PBEsol run on ZrCoP in F-43m, #216 finished: density = 6.708 g/cm³, mean distance to the nearest neighbour = 2.442 Å, lattice constant a = 5.639 Å, mean distance from the P site to its 4 nearest neighbours = 2.442 Å
PBE run on rock-salt rubidium hydride in Fm-3m, #225 finished: volume = 27.7 Å³ per atom [experiment: volume = 27.50 Å³/atom (diffraction)]
PBE run on Co10B4CTe in I422, #97, -3% biaxial strain in the (001) plane finished: volume = 9.1 Å³ per atom
r²SCAN run on Hf4Sn2SiGeO16 in P-4m2, #115 finished: volume = 12.0 Å³ per atom
PBEsol+D3(BJ) run on GeSi2N4 in Cc, #9, +2% biaxial strain in the (001) plane, other dimensions held (remark: doubtful) finished: hole mass (harmonic mean over directions) = 1.281 m_e
PBE run on SrAg4PbO4 in C2, #5, +1.5% biaxial strain in the (010) plane finished: lattice constant a = 9.061 Å, lattice constant b = 8.777 Å, lattice constant c = 6.508 Å, density = 6.830 g/cm³, mean distance to the nearest neighbour = 2.147 Å, shortest distance from Ag to its first shell of neighbours = 2.089 Å
LDA run on BiInO2Te in I4mm, #107 finished: formation energy = -1.11 eV per atom
PET-OMAD-S (machine-learned potential) run on HfZr5Ti4Si6 in Amm2, #38, +3% biaxial strain in the (001) plane finished: volume = 17.7 Å³ per atom
rigid-ion Morse (force field) run on MgNi2O3 in P-3m1, #164, -1% biaxial strain in the (0001) plane finished: lowest optical phonon at the zone centre (negative if imaginary) = 152.9 cm⁻¹
rev-vdW-DF2 run on Sn3Zn5Se7Te in Pm, #6 finished: hole mass (harmonic mean over directions) = 0.769 m_e
r²SCAN run on TiSi2O6 in C222, #21 finished: calculated smallest direct gap = 4.740 eV
PET-OMat-S (machine-learned potential) run on VCr3N4 in Pmmm, #47 (remark: not the ground state) finished: bulk modulus = 279 GPa
r²SCAN run on IrRuSi2 in Pmn21, on the lattice of IrNiSi2 finished: density of states within about 0.2 eV of the Fermi level = 0.677 states/eV per atom
r²SCAN run on Ta3Al in Pm-3n finished: density of states within about 0.2 eV of the Fermi level = 1.259 states/eV per atom
MACE-MPA-0 (machine-learned potential) run on ZrNbF6 in Fm-3m, #225 finished: Poisson's ratio (Hill average) = 0.371
PBE run on Hf2ZrSiO8 in R3m, #160 finished: calculated band gap = 2.48 eV